DFT results

As measured, Ca(OH)2 (P-3m1) has a = 3.585, c = 4.871 Å (83 K, diffraction). portlandite (calcium hydroxide) was studied in BLYP, where its lattice constant a equals 3.656 Å and its lattice constant c equals 5.211 Å. Experiment gives Li2WO4 (R-3) a volume of 13.61 Å³/atom (diffraction). lithium tungstate (Li₂WO₄) in R3̄ was studied in r²SCAN, where its volume equals 13.6 Å³/atom. orthorhombic cadmium stannate (on the r2SCAN structure) was studied in G₀W₀@PBE, where its computed band gap equals 1.84 eV. Measurements on La3Te4 (I-43d) find a = 9.628 Å (diffraction). Th3P4-type La₃Te₄ was studied in PBE0, where its lattice constant a equals 9.653 Å. Experiment gives NiCl2 (R-3m) an ordered moment of 2.11 μB (for Ni). CdCl2-type nickel chloride was studied in RPBE (remark: it relaxed far from the starting structure), where its spin moment of Ni equals 1.51 μB. Experimentally, CuI (F-43m) has a zone-centre LO phonon of 18.6 meV, or 150 cm⁻¹. gamma-copper(I) iodide was studied in r²SCANh, where its highest phonon at Γ with LO-TO splitting equals 144 cm⁻¹ and its LO phonon at Γ equals 144 cm⁻¹. KInS₂ in C2/c was studied in BEEF-vdW, where its lattice constant a equals 11.237 Å, its lattice constant b equals 11.238 Å, its lattice constant c equals 15.327 Å and its cell angle β equals 100.69 degrees. Experiment gives Be3Al2Si6O18 (P6/mcc) a = 9.206, c = 9.205 Å (beryl, X-ray diffraction). beryllium aluminum silicate (Be₃Al₂Si₆O₁₈) in P6/mcc was studied in HSEsol, where its lattice constant a equals 9.168 Å and its lattice constant c equals 9.176 Å. Experiment gives Hf2SnC (P63/mmc) a = 3.32, c = 14.38 Å (MAX phase). Within revPBE, Hf2SnC MAX phase in P63/mmc is found to have a lattice constant a of 3.353 Å and a lattice constant c of 14.628 Å. When LiCa3OsO6 (R-3c) is measured, the ordered moment is 2.2 μB (for Os, neutron powder diffraction). Within B3LYP, LiCa3OsO6 in R-3c is found to have a spin moment of Os of 1.39 μB. Experiment gives RbCaF3 (Pm-3m) a = 4.45 Å (cubic perovskite). Within HSE06+D3, RbCaF3 in Pm-3m is found to have a lattice constant a of 4.426 Å. In the lab, Bi4Ge3O12 (I-43d) shows a C11 of 115.8 GPa (single crystal, 298 K) and a C12 of 27 GPa (single crystal, 298 K). eulytite-type bismuth germanate was studied in optB88-vdW, where its isotropic shear modulus equals 42.4 GPa, its isotropic Young's modulus equals 102 GPa, its isotropic Poisson's ratio equals 0.205, its elastic constant C11 equals 119 GPa, its elastic constant C12 equals 27.2 GPa and its elastic constant C13 equals 27.2 GPa. Within r²SCAN+rVV10, ScAu in Pm-3m is found to have a cohesive energy of 4.86 eV per atom. Experimentally, FeCl2 (R-3m) has an ordered moment of 4.5 μB (rhombohedral, for Fe, neutron diffraction). Within RPBE, lawrencite (FeCl2) in R-3m is found to have a spin moment of Fe of 3.53 μB. When Fe3O4 (Fd-3m) is measured, the highest zone-centre phonon is 668 cm⁻¹ (inverse spinel, A1g Raman mode, Raman spectroscopy). Within PBEsol, harmonic, on the crystal relaxed again in that, magnetite (Fe3O4) in Fd-3m (remark: without LO-TO splitting) is found to have a top optical phonon of 625 cm-1. Within r²SCAN, copper(II) metaarsenite (CuAs₂O₄) in P4₂/mbc is found to have a bulk modulus of 34 GPa. In experiments on Ni2MnIn (Fm-3m), the saturation moment per atom is 1.085 μB (low-temperature magnetization). Within r²SCAN, Ni₂MnIn in Fm3̄m is found to have a net moment of 1.23 μB/atom. double perovskite Cs2NaFeCl6 in Fm-3m was studied in AM05 (remark: in its own antiferromagnetic order), where its net moment equals 0.00 μB/atom. Experimentally, InTaO4 (P2/c) has a = 4.832 Å (powder XRD, on the paper's own axes). Within rVV10, wolframite indium tantalate is found to have a lattice constant a of 4.893 Å, a lattice constant b of 5.890 Å, a lattice constant c of 5.245 Å and a cell angle β of 91.24 degrees. Within r²SCAN+rVV10, half-Heusler TiCoSb in F-43m is found to have an elastic constant C33 of 297 GPa, an elastic constant C44 of 77.1 GPa and an elastic constant C66 of 77.1 GPa. Experiment gives CeC2 (I4/mmm) an ordered moment of 1.74 μB (for Ce, 5 K, neutron powder diffraction). tetragonal CeC2 in I4/mmm was studied in GGA-PBEsol, where its spin moment of Ce equals 0.00 μB. TlCr5Se8 in C2/m was studied in MS2, where its net moment equals 0.21 μB/atom. In experiments on KBH4 (P42/nmc), the volume is 12.01 Å³/atom (diffraction). beta-potassium borohydride was studied in HSE06+D3, where its volume equals 11.4 Å³/atom. Measurements on CoSb2O6 (P42/mnm) find an optical gap of 1.82 eV (powder, UV-visible spectroscopy). Within HSEsol, trirutile cobalt antimonate is found to have a computed least direct gap of 1.96 eV.